Compound & Symmetry & Case & Method & Result & measured \\
\hline
monoclinic GaAlLa2 & Pm, monoclinic & - & DFT (PBEsol) & density 5.709 g/cm³; mean nearest-neighbour distance 2.899 Å; mean bond length at the Ga site for 2-fold coordination 2.582 Å; mean bond length at the Al site for 2-fold coordination 2.582 Å & - \\
η-Sn4Au & Ccce, orthorhombic & [001] axis strained uniaxially by -0.8% & HSE12+SOC & atomic volume 25.0 Å3/atom & unstrained Sn4Au (Aea2): volume = 24.84 Å³/atom (diffraction) \\
tetragonal Na2KBN2 & I4/mmm, tetragonal & - & WC & formation energy per atom -0.53 eV per atom & - \\
tetragonal HgNa2S2 & I4/mmm, tetragonal & - & N12 & atomic volume 25.6 Å3/atom & - \\
triclinic Hg2AsI2 & P-1, triclinic & - & rVV10 & minimum optical phonon frequency ω_min at the Γ point (imaginary modes negative) 24.71 1/cm & - \\
cubic Cu4AgTi & F-43m, cubic & +1.5% shear, axes [001] and [110] & PET-OMat-S (machine-learned potential) & E(ε) − E(0) 0.656 meV per atom; shearing stress 1.036 GPa & - \\
monoclinic Ta4CN3 & P2/m, monoclinic & - & HSE06 hybrid DFT & formation energy per atom -1.07 eV per atom & - \\
MnP-type palladium monosilicide & Pnma, orthorhombic & [001] axis strained uniaxially by -1.2% & r2SCAN meta-GGA & cell length a 5.573 Å; lattice parameter b 3.487 Å; lattice constant c 6.065 Å; density 7.581 g/cm³; mean nearest-neighbour distance 2.433 Å; shortest Pd–X distance (X in the first shell) 2.433 Å & PdSi (Pnma): a = 5.599, b = 3.381, c = 6.133 Å (diffraction, on the paper's own axes); unstrained PdSi (MnP type, Pnma): density = 7.693 g/cm³ (X-ray density) \\